DFT-PBEsol run on AlGe3Ni4Y2 (P-4m2, tetragonal), under uniaxial strain of -3% in the [100] direction finished: average volume per atom = 15.3 Å³/atom
rVV10 run on C20H16 (P-1), at 3 GPa finished: average volume per atom = 7.9 Å³/atom; vs observed: C20H16 (P-1) at ambient pressure: volume 9.36 Å³/atom (143 K, diffraction)
DFT-PBEsol run on La2Y3PdPt (P-1), -0.75% biaxial strain in the (001) plane finished: average volume per atom = 26.8 Å³/atom
DFT-PBEsol run on CZr2 (P-3m1, trigonal) finished: average volume per atom = 16.9 Å³/atom
r2SCAN+D3(BJ)-ATM run on Al2As5Ga2In3P2 (Cm, monoclinic) finished: average volume per atom = 24.1 Å³/atom
DFT (r2SCAN) run on AgSc2 (I4/mmm, tetragonal) finished: average volume per atom = 22.0 Å³/atom
PET-OMAD-S (machine-learned potential) run on chalcopyrite ZnSnAs2 (I-42d), +1.6% uniaxial strain along [110] finished: average volume per atom = 25.2 Å³/atom; vs observed: unstrained ZnSnAs2 (I-42d): volume 25.04 Å³/atom (diffraction)
SevenNet-l3i5 (machine-learned potential) run on Au2Cu7 (P-31m, trigonal) finished: average volume per atom = 13.4 Å³/atom
DFT (r2SCAN) run on GaHgN3O6 (R3, rhombohedral) finished: average volume per atom = 14.8 Å³/atom
DFT (r2SCAN) run on FeInSi2 (Cmcm) finished: average volume per atom = 14.8 Å³/atom
DFT (LDA) run on MoReTe4 (P-6m2, hexagonal), at 6 GPa finished: average volume per atom = 21.3 Å³/atom
SevenNet-0 (machine-learned potential) run on Ni2Si2W (I4/mmm, tetragonal) finished: average volume per atom = 12.4 Å³/atom
DFT-PBEsol run on LiHf2Cl6 (P-31m), at 1 GPa finished: average volume per atom = 20.5 Å³/atom
rev-vdW-DF2 run on MoRe2Te6 (C2/m, monoclinic), at 4 GPa finished: average volume per atom = 22.9 Å³/atom
DFT-PBEsol run on SiTi5 (R32, rhombohedral), at 5 GPa finished: average volume per atom = 15.1 Å³/atom
hybrid DFT (HSE06) run on Mg2Ir3Ga (R-3m) finished: average volume per atom = 16.0 Å³/atom
PET-OMat-S (machine-learned potential) run on Ca2LaPt2PdSn3 (Amm2) finished: average volume per atom = 23.2 Å³/atom
DFT-PBEsol run on CsIBr (Cm), Cm order with 100% unlike pairs finished: average volume per atom = 50.1 Å³/atom
DFT (r2SCAN) run on TiFe4Al8 (I4/mmm), at 5 GPa (remark: doubtful) finished: average volume per atom = 13.4 Å³/atom
OFR2 run on Pd4W (R-3m, rhombohedral) finished: average volume per atom = 14.8 Å³/atom
DFT (LDA) run on CdHfF6 (P4/mmm), -2.25% biaxial strain in the (001) plane finished: average volume per atom = 17.9 Å³/atom
DFT (r2SCAN) run on Hg2Pb2Te5Zn (I-4m2, tetragonal) finished: average volume per atom = 38.6 Å³/atom
r2SCAN+D3(BJ) run on Ge2Pt2Zn (P-3m1, trigonal), at 2 GPa finished: average volume per atom = 16.3 Å³/atom
vdW-DF-C09 run on AgLa3N3 (P4/mmm, tetragonal) finished: average volume per atom = 18.2 Å³/atom